Simulation summary

| formula | space group | case | functional | result | lab value |
|---|---|---|---|---|---|
| LiGaTc2O6 | No. 146 | - | r2SCAN+rVV10 | theoretical band gap 1.4 eV | - |
| HgBr (mercury monobromide) | No. 139 | - | r2SCAN, of the electrons alone | refractive index 2.412; birefringence 0.742 | refractive index 2.98 (β, tetragonal, along c) |
| Gd2OSe2 | Pnma | - | r2SCAN+rVV10 | density 7.25 g/cm³; energy above competing phases 7 meV/atom; cohesive energy 6.14 eV/atom | - |
| MnSnF6 | R-3 | - | r2SCAN+U | density 4.13 g/cm³; energy above competing phases -93 meV/atom | density 3.98 g/cm³ (LiSbF6 type, pycnometry) |
| YPd2Sn | No. 225 | - | GGA-PBE | theoretical band gap 0.0 eV | band gap 0 eV (a metal, no gap) |
| LiNi2Sn | No. 221 | - | r2SCAN meta-GGA | magnetic moment 0.0 μB/atom | - |
| SrBeGe | No. 194 | - | r2SCAN meta-GGA | formation energy -0.5 eV/atom | - |
| VMnNi2As2 | No. 115 | - | r2SCAN meta-GGA | largest atomic moment 3.91 μB; magnetisation 0.79 T; size of the spin polarisation at Fermi level 100 %; lead of parallel spins over the best other order 57 meV per magnetic atom | - |
| Ru2ZrAl | Fm-3m | - | r2SCAN meta-GGA | volume 15 Å³/atom | - |
| Sr3Fe3O8 | No. 65 | - | r2SCAN meta-GGA | volume 12 Å³/atom | - |
| Mg2ScO2(BO3) | No. 8 | - | r2SCAN meta-GGA | volume 10 Å³/atom | - |
| Co3TeSe2 | Pmmn | double counting: fixed, kelvin: 600 | PBEsol+DMFT at 600 K with a fixed double counting, paramagnetic | paramagnet's gap by DMFT 0.0 eV; mass enhancement by DMFT 1.7; electronic heat capacity coefficient γ by DMFT, per formula unit 33.5 mJ/(mol K²); paramagnet's largest lasting local moment along one axis by DMFT 0.6 μB; largest instantaneous local moment along one axis by DMFT 1.63 μB | - |